DFT results

| Formula | Symmetry | Case | Theory | Result | experiment |
|---|---|---|---|---|---|
| Pb2SbTaO6 | Fm-3m | - | SevenNet-l3i5 (machine-learned potential) | formation energy per atom -1.62 eV atom⁻¹ | - |
| Be2STe3Zn2 | Cm | - | PET-OMAD-S (machine-learned potential) | formation energy per atom -0.48 eV atom⁻¹ | - |
| HfMo2N3 | Cm | - | r2SCAN | electronic density of states near the Fermi level (within about 0.4 eV) 0.268 states/eV per atom; E − E(C2/m order, 33% unlike pairs) -37.24 meV atom⁻¹ | - |
| Sr3Ga2O5Cl2 | I4/mmm | - | LDA | average volume per atom 14.6 A^3/atom | Sr3Ga2O5Cl2 (P21): volume = 18.25 Å³/atom (diffraction) |
| TiO2 | P3121 | - | MACE-MPA-0 (machine-learned potential) | average volume per atom 19.7 A^3/atom | TiO2 (P42/mnm): volume = 10.39 Å³/atom (300 K, diffraction) |
| SnSi6C7 | R3m | +2% biaxial strain in the (0001) plane | r2SCAN | lattice parameter a 3.212 Å; c lattice constant 54.08 Å; volumetric mass density 3.829 g/cm^3; average nearest-neighbor distance ⟨dNN⟩ 1.899 Å; shortest C–X distance (X in the first shell) 1.843 Å; longest C bond length in the first coordination shell 2.062 Å | - |
| PbZnTe2 | P-4m2 | on the lattice of CdZnTe2 | PBEsol | lowest q = 0 optical phonon frequency ν_opt (minus sign if imaginary) -40.78 cm⁻¹ | - |
| AlB2-type scandium diboride | - | - | r2SCAN | electronic density of states near the Fermi level (within about 0.2 eV) 0.280 states/eV per atom; average electron speed at the Fermi level 6.343 10⁵ m/s | - |